DFT results

Calculations on Sn2GeSe6 (space group P-31m) with HSE06@PBE yield a calculated electronic band gap of 0.7 eV.

With GGA-PBE, we obtain for TiCrSe₂(112̄0) (space group No. 164) (film 3.6 angstroms in thickness) a calculated electronic band gap of 0.0 eV.

Calculations on the (010) facet of baddeleyite (zirconium(IV) oxide) (film 10.4 angstroms in thickness) with GGA-PBEsol yield a calculated electronic band gap of 2.1 eV. When bulk ZrO2 (P21/c) is measured, the band gap is 5.5 eV.

With GGA-PBEsol, we obtain for a (110) slab of indium mononitride (~11 Å thick, outermost In replaced by Ga) a calculated electronic band gap of 0.4 eV.

Calculations on In3AlN4 (space group Pm) with HSE06@PBE yield a calculated electronic band gap of 1.2 eV.

With HSE06@PBE, we obtain for InGaAl₂N₄(112̄0) (space group No. 156) (film 4.9 angstroms in thickness) a calculated electronic band gap of 2.0 eV.

With revPBE+D3(BJ), we obtain for rock-salt strontium monosulfide(110) (film 4.2 angstroms in thickness) a calculated electronic band gap of 2.7 eV. Experimentally, bulk SrS (rock salt, Fm-3m) has a band gap of 4.3 eV (indirect).

With r²SCAN, we obtain for a (100) slab of gallium(III) antimonide (~11 Å thick, outermost Sb replaced by Bi) a calculated electronic band gap of 0.0 eV.

With LAK, we obtain for Cu₃ZnO₄ (space group No. 47) a calculated electronic band gap of 0.0 eV.

With GGA-PBEsol, we obtain for CdZnSeTe (space group R3m) a calculated electronic band gap of 0.7 eV.

Calculations on the (010) surface of Nb2AsP (space group Pc) (9.6 Å film) with r²SCAN+D3(BJ)-ATM (remark: doubtful: the gap is so narrow that the bands may be crossed or inverted) yield a calculated electronic band gap of 0.1 eV.

Calculations on TiNbSi₂(010) (space group No. 71) (film 6.8 angstroms in thickness) with GGA-PBE yield a calculated electronic band gap of 0.0 eV.

With DFT-LDA, we obtain for TiGeSi(010) (space group No. 43) (film 10.8 angstroms in thickness) a calculated electronic band gap of 0.0 eV.

Calculations on HgZnS₂ (space group No. 160) with HSE06@PBE yield a calculated electronic band gap of 1.3 eV.

Calculations on ZrGe₃O₈ (space group No. 10) with PBE0@PBE yield a calculated electronic band gap of 4.0 eV.

Calculations on a (0001) slab of CaMg₂Sb₂ (~8 Å thick, outermost Mg replaced by Cd) with GGA-PBE yield a calculated electronic band gap of 0.7 eV.